Computed values

A neutral vanadium-on-yttrium antisite in YVO₄ (yttrium orthovanadate) (I4₁/amd, #141) (36 atoms/cell) was studied in DFT-PBEsol (remark: doubtful), where its largest spin moment on one atom equals 1.239 μB.
orthorhombic platinum silicide was studied in MACE-MPA-0 (machine-learned potential), where its volume equals 15.2 Å³ per atom. Measurements on PtSi (Pnma) find a volume of 14.79 Å³/atom (diffraction).